HSE06 predicts that Cu4SiP (space group #166) (remark: without LO-TO splitting) has a highest zone-center phonon of 327 cm⁻¹.

PBEsol predicts that SrZn3In (space group I4mm) (remark: without LO-TO splitting) has a highest zone-center phonon of 178 cm⁻¹.

PBEsol gives AlCuLa (space group #189) (remark: without LO-TO splitting) a highest zone-center phonon of 289 cm⁻¹.

PBEsol predicts that SrLiP (space group #166) (remark: without LO-TO splitting) has a highest zone-center phonon of 428 cm⁻¹.

r2SCAN predicts that Cu2NiSr (space group #160) (remark: without LO-TO splitting) has a highest zone-center phonon of 255 cm⁻¹.

r2SCAN+rVV10 predicts that SnTe (space group Pnma) (-2% biaxial strain in the (100) plane) (remark: without LO-TO splitting) has a highest zone-center phonon of 143 cm⁻¹.

r2SCAN predicts that Al2Ga5P3Sb4 (space group #160) (+3% biaxial strain in the (0001) plane) (remark: without LO-TO splitting) has a highest zone-center phonon of 433 cm⁻¹.

r2SCAN predicts that CuLaO3 (space group #167) (remark: without LO-TO splitting) has a highest zone-center phonon of 592 cm⁻¹.

PBEsol predicts that Fe2CeSi2 (space group #139) (remark: without LO-TO splitting) has a highest zone-center phonon of 431 cm⁻¹.

PBEsol predicts that Ta4Mo (space group R-3m) (+2.25% uniaxial strain along [11-20], other dimensions held) (remark: without LO-TO splitting) has a highest zone-center phonon of 201 cm⁻¹.

r2SCAN predicts that In5NP3As (space group #44) (-1% uniaxial strain along [100]) (remark: without LO-TO splitting) has a highest zone-center phonon of 405 cm⁻¹.

GFN1-xTB (tight binding) gives wurtzite boron phosphide (space group #186) (+1.6% uniaxial strain along [11-20], other dimensions held) (remark: without LO-TO splitting) a highest zone-center phonon of 778 cm⁻¹. Experiment gives unstrained BP (zinc blende, F-43m) a highest zone-centre phonon of 794 cm⁻¹ (300 K, Raman scattering).

HSE06 predicts that VSr3O4 (space group #13) (remark: without LO-TO splitting) has a highest zone-center phonon of 486 cm⁻¹.

HSE06 predicts that NiZrTi2 (space group #123) (remark: without LO-TO splitting) has a highest zone-center phonon of 257 cm⁻¹.

r2SCAN gives K2TeBr4I2 (space group #87) (+3% biaxial strain in the (001) plane) (remark: without LO-TO splitting) a highest zone-center phonon of 175 cm⁻¹.

PBEsol predicts that In2ZnLaAg (space group #119) (remark: without LO-TO splitting) has a highest zone-center phonon of 182 cm⁻¹.

SevenNet-0+D3(BJ) (machine-learned potential) predicts that MgSrSb (space group #139) (at 8 GPa) (remark: without LO-TO splitting) has a highest zone-center phonon of 237 cm⁻¹.

PET-OMat-S (machine-learned potential) predicts that Ti4ZnPd (space group Cmmm) (remark: without LO-TO splitting) has a highest zone-center phonon of 291 cm⁻¹.

PBEsol gives GaCu2Rh (space group #123) (+3% uniaxial strain along [110]) (remark: without LO-TO splitting) a highest zone-center phonon of 248 cm⁻¹.

r2SCAN predicts that MgSnN2 (magnesium tin nitride) (space group #160) (remark: without LO-TO splitting) has a highest zone-center phonon of 682 cm⁻¹.

r2SCAN gives GaInAg2Se2Te2 (space group #5) (+3% biaxial strain in the (001) plane) (remark: without LO-TO splitting) a highest zone-center phonon of 205 cm⁻¹.

PBEsol gives CdNa2SiSe2Te2 (space group #5) (remark: without LO-TO splitting) a highest zone-center phonon of 431 cm⁻¹.

HSE12s predicts that Si2S3O (space group #5) (+2% biaxial strain in the (010) plane) (remark: without LO-TO splitting) has a highest zone-center phonon of 993 cm⁻¹.

r2SCAN predicts that AlIn2Ir3 (space group #123) (remark: without LO-TO splitting) has a highest zone-center phonon of 364 cm⁻¹.

HSE03 gives InMgRh2 (space group #123) (remark: without LO-TO splitting) a highest zone-center phonon of 312 cm⁻¹.

PET-OMAD-S (machine-learned potential) predicts that Sn2Sc6N (space group #225) (remark: without LO-TO splitting) has a highest zone-center phonon of 455 cm⁻¹.

HSE06 gives Al6WNbNi4 (space group #12) (remark: without LO-TO splitting) a highest zone-center phonon of 445 cm⁻¹.

PET-MAD-S 1.6+D3(BJ) (machine-learned potential) predicts that Hg7S2Se3Te2 (space group #160) (remark: without LO-TO splitting) has a highest zone-center phonon of 258 cm⁻¹.

HSE06 predicts that thortveitite-type indium germanate (+2.4% shear strain between [100] and [010]) (remark: without LO-TO splitting) has a highest zone-center phonon of 1029 cm⁻¹.

Stillinger-Weber (force field) predicts that Zn4CdS5 (space group #160) (remark: without LO-TO splitting) has a highest zone-center phonon of 463 cm⁻¹.

PET-OMat-S (machine-learned potential) predicts that AgPt2Ir (space group #47) (on the lattice of IrPt2Cu) (remark: without LO-TO splitting) has a highest zone-center phonon of 231 cm⁻¹.

r2SCAN predicts that SnAg2CdTe4 (space group #121) (on the lattice of CuAg2SnTe4) (remark: without LO-TO splitting) has a highest zone-center phonon of 207 cm⁻¹.